crystal	space group	case	method	result	observed
Li₂GeMoO₆	R-3, no. 148	at a pressure of 8 GPa	optB88-vdW	theoretical direct band gap 2.659 eV	-
Ba2BiNbO6	Amm2	-	HSEsol	theoretical direct band gap 1.454 eV	Ba2BiNbO6 (double perovskite, R-3): smallest direct gap 3.24 eV (film, UV-vis transmission and reflection)
Pt2Mo-type VNi2	Immm	+1.5% uniaxial strain along [100]	DFT-LDA	electronic density of states near the Fermi level (within about 0.2 eV) 0.870 states/eV per atom; ⟨vF⟩ 3.380 10⁵ m/s	-
PbSi₅C₆	P3m1, no. 156	-	DFT (PBE)	V/N 11.7 Å³ per atom	-
MgCd₃Zn₄O₈	Pm, no. 6	+1.5% [001] uniaxial strain	B3LYP	theoretical direct band gap 2.174 eV	-
SnGeSi₄O₁₂	C2, no. 5	(001) plane strained biaxially by -1.6%	RPBE	effective mass of electrons 0.81 m_e	-
ScBN₂	P-6m2, no. 187	-	rev-vdW-DF2	frequency of the lowest Γ-point optical mode (negative values denote imaginary frequencies) -446.2 cm⁻¹	-
MoZr₂TiSi₈	Amm2, no. 38	-	r2SCAN meta-GGA	electronic density of states near the Fermi level (within about 0.4 eV) 0.415 states/eV per atom	-